Computed values

DFT-PBEsol predicts that trigonal Al2Co (P-3m1, #164) has a volume of 13.3 Å³/atom.

When Mo (Im-3m) is measured, the volume is 15.58 Å³/atom (diffraction). DFT-r2SCAN predicts that Mo (Im-3m) has a volume of 15.7 Å³/atom.

PET-OMat-S (machine-learned potential) predicts that trigonal LiOSV (P3m1, #156) (remark: doubtful: it relaxed to a cell whose proportions differ from the given one's by over 8%) has a volume of 13.1 Å³/atom.

MACE-MPA-0 (machine-learned potential) predicts that orthorhombic ordered KCl0.75Br0.25 (Pmmm, #47) has a volume of 29.3 Å³/atom.

DFT-PBE predicts that orthorhombic ordered Zn0.5Hg0.5S0.75Se0.25 (Pmm2, #25) (-1.6% uniaxial strain parallel to [100]) has a volume of 24.1 Å³/atom.

DFT-PBEsol gives rhombohedral ordered RuGe0.25Si0.75 (R3, #146) (-1% biaxial strain parallel to (0001)) a volume of 13.0 Å³/atom.

SevenNet-l3i5 (machine-learned potential) predicts that rhombohedral C5Si4Ti (R3m, #160) has a volume of 11.0 Å³/atom.

r2SCAN+D4 gives rhombohedral AuC2N2Na (R-3, #148) (+1% biaxial strain parallel to (0001)) a volume of 17.1 Å³/atom.

PW91 gives tetragonal C2MoTa (P4/mmm, #123) a volume of 10.8 Å³/atom.

DFT-PBE predicts that tetragonal NiRuTiW (P4mm, #99) has a volume of 14.3 Å³/atom.

Experiment gives GaP (F-43m) a volume of 20.24 Å³/atom (diffraction). DFT-r2SCAN gives gallium(III) phosphide (GaP) a volume of 20.3 Å³/atom.

DFT-PBEsol gives rhombohedral ordered Ga0.5Al1.5O3 (R-3, #148) (+1% biaxial strain parallel to (0001)) a volume of 9.6 Å³/atom.

SevenNet-l3i5+D3(BJ) (machine-learned potential) gives tetragonal F4LiMgRb (P4/mmm, #123) (at p = 8 GPa) a volume of 13.1 Å³/atom.

DFT-PBEsol predicts that hexagonal C2WZr (P-6m2, #187) (+1.2% uniaxial strain parallel to [1-100]) has a volume of 11.6 Å³/atom.

DFT-PBEsol predicts that In2Al3Sb2As3 (R3m) (at 2 GPa) has a volume of 26.5 Å³/atom.

Measurements on Ti (Im-3m) find a volume of 17.68 Å³/atom (298 K, diffraction). EAM (force field) gives cubic titanium (Ti) (Im-3m, #229) a volume of 16.8 Å³/atom.

PET-MAD-S 1.6 (machine-learned potential) predicts that rhombohedral CHf4N4Zr (R3m, #160) (-2% biaxial strain parallel to (0001)) has a volume of 11.6 Å³/atom.

PBE+U gives CsSrVO4 (P212121) a volume of 19.0 Å³/atom.

When AuIn2 (Fm-3m) is measured, the volume is 22.91 Å³/atom (diffraction). DFT-PBE gives trigonal AuIn2 (P-3m1, #164) a volume of 24.2 Å³/atom.

SevenNet-0 (machine-learned potential) predicts that Ga3Al5N8 (P3m1) (P3m1 order with 12% unlike pairs) has a volume of 11.0 Å³/atom.

DFT-PBEsol predicts that monoclinic O6Si2Ti (C2, #5) has a volume of 14.7 Å³/atom.

vdW-DF2 predicts that cubic Cu3Pt (Pm-3m, #221) has a volume of 14.3 Å³/atom.

DFT-PBE gives monoclinic Co6HfSi6Zr2 (C2/m, #12) (+2% biaxial strain parallel to (100)) a volume of 13.8 Å³/atom.

vdW-DF-C09 gives trigonal Al6AsP5 (P3m1, #156) a volume of 21.3 Å³/atom.

DFT (LDA) gives tetragonal BrF4P (P4/nmm, #129) a volume of 15.0 Å³/atom.

DFT-PBEsol predicts that orthorhombic MnOTe (Imm2, #44) (-2% biaxial strain parallel to (001)) has a volume of 18.4 Å³/atom.

DFT-PBEsol predicts that rhombohedral CdPbSeTe (R3m, #160) has a volume of 27.6 Å³/atom.

PET-OMat-S (machine-learned potential) gives NiCu (Cmmm) a volume of 11.2 Å³/atom.

PBE+D3(BJ) predicts that monoclinic Bi2Sb4Se2Te7 (Cm, #8) (-1.5% biaxial strain parallel to (100)) has a volume of 30.4 Å³/atom.

PBE+D3(BJ) predicts that MgSn3Cd2O6 (P4mm) (at 3 GPa) has a volume of 15.1 Å³/atom.

PET-MAD-S 1.6 (machine-learned potential) predicts that tetragonal Cd2N2Zn (I4/mmm, #139) has a volume of 14.4 Å³/atom.

DFT-PBE gives orthorhombic KPt2Sb2Y (Pmm2, #25) a volume of 24.4 Å³/atom.